{"formula": "LiBiS", "sg": "P21/m", "xc": "rev-vdW-DF2", "volume [A^3/atom]": 24.4}
{"formula": "ordered GaAs₀.₄P₀.₆", "sg": "I4̄m2, #119", "xc": "PBEsol", "volume [A^3/atom]": 21.1}
{"formula": "Sc₂Ti₂BiSb", "sg": "Cmmm, #65", "xc": "SG4", "volume [A^3/atom]": 20.9}
{"formula": "La2PdCu", "sg": "P4/mmm", "xc": "PBEsol", "volume [A^3/atom]": 23.3}
{"formula": "ZnS", "sg": "P6₃mc, #186", "case": "-1.2% uniaxial strain along [11-20]", "experimental value": "unstrained ZnS (8-layer polytype, P63mc): volume 19.71 Å³/atom (diffraction)", "xc": "PET-OMAD-S (machine-learned potential)", "volume [A^3/atom]": 19.1}
{"formula": "PdAuAg₂Sn₆", "sg": "P2, #3", "xc": "r²SCAN", "volume [A^3/atom]": 23.5}
{"formula": "Mg₃Al", "sg": "I4/mmm, #139", "xc": "PET-OMAD-S (machine-learned potential)", "volume [A^3/atom]": 20.5}
{"formula": "Y₂V₂O₇", "sg": "Fd3̄m, #227", "xc": "PBEsol", "volume [A^3/atom]": 11.2}
{"formula": "Hf₂ZrTaS₈", "sg": "P3m1, #156", "case": "at 8 GPa", "xc": "r2SCAN+D3(BJ)", "volume [A^3/atom]": 18.8}
{"formula": "ordered Ga₀.₅Al₀.₅Bi", "sg": "Ama2, #40", "xc": "PBEsol", "volume [A^3/atom]": 31.8}
{"formula": "Ca₄TeSF₄", "sg": "Cmmm, #65", "xc": "PBEsol", "volume [A^3/atom]": 17.7}
{"formula": "CdZn2STe2", "sg": "C222", "case": "+2% biaxial strain in the (001) plane", "xc": "MACE-MPA-0 (machine-learned potential)", "volume [A^3/atom]": 25.8}